CoNiCuSn in P21/m, (010) surface, 8.6 Å film by PBE => work function 4.55 eV
AlB2-type TaB2 in P6/mmm, (11-20) surface, 9.3 Å film by PBEsol => work function 4.82 eV; vs experiment: TaB2 (P6/mmm): work function = 4.09 eV (298 K)
RuFeCl₆ in R3, #146, 2D sheet, N = 2 layers by rev-vdW-DF2 (remark: doubtful) => magnetic moment per atom 0.60 Bohr magnetons per atom
SiS2-type BeBr₂, v_Br⁰ center, 30-atom host supercell by PBEsol+D3(BJ) => total magnetization of the cell 1 μB, maximum local spin moment 0.074 μB
NbW₂MoS₈ in P6̄m2, #187, v_W⁰ center, 36-site supercell, all Δμ = 0 relative to the elemental phases by PBE+D3(BJ) => formation energy E_f 6.01 eV
YFe₂Si₂ in I4/mmm, #139, (100) slab, t_film = 7.8 Å by revPBE (remark: doubtful: it includes the strain energy of another functional's geometry) => γ_surf 2.22 J/m^2
PdAsBr in P2₁2₁2₁, #19 by PET-MAD-S 1.6 (machine-learned potential) => Hill-averaged shear modulus GH 14.40 GPa, polycrystalline Young's modulus (Hill) 39.40 GPa, maximum phonon frequency at Γ (simulation cell) 227.2 cm-1
TiRuGe in P4/nmm, (001) surface, 6.1 Å film by revPBE => γ_surf 0.84 J/m^2
body-centered tetragonal ZnO by MACE-MPA-0 (machine-learned potential) => volume 13.0 Å^3/atom; vs experiment: ZnO (P63mc): volume = 11.90 Å³/atom (298 K, diffraction)
12R-PbI2 in R-3m, sheet, 2 layers by LDA => ionisation energy 6.48 eV
BiSbSTe₂ in P1, #1, v_Te⁰ center (site 1 of 4), 30-atom host supercell by PBE+D3(BJ) => average nearest-neighbor outward relaxation at the defect site -0.248 Å, largest displacement magnitude among host-lattice atoms 0.511 Å
MgSn₂O₅ in Cmcm, #63, (001) slab, t_film = 10.2 Å by PBE+D3(BJ) (remark: doubtful: it includes the strain energy of another functional's geometry) => γ_surf 1.84 J/m^2
ScInN₂, (112̄0)-cut slab, ≈7-Å-thick layer by PW91 => EA 3.26 eV
4H-SnS₂ in P6₃mc, #186, 2D sheet, N = 2 layers by TPSS => EA 5.24 eV; vs experiment: SnS2 (P-3m1): electron affinity = 4.16 eV (single crystal, 300 K, slight surface contamination, possible band bending, XPS and IPES)
MnTiI₆ in R3, #146 by LDA => maximum local spin moment 4.055 μB
PbSeO3 in P21/m by rVV10 => hole eff. mass (directional harmonic avg.) 2.101 m0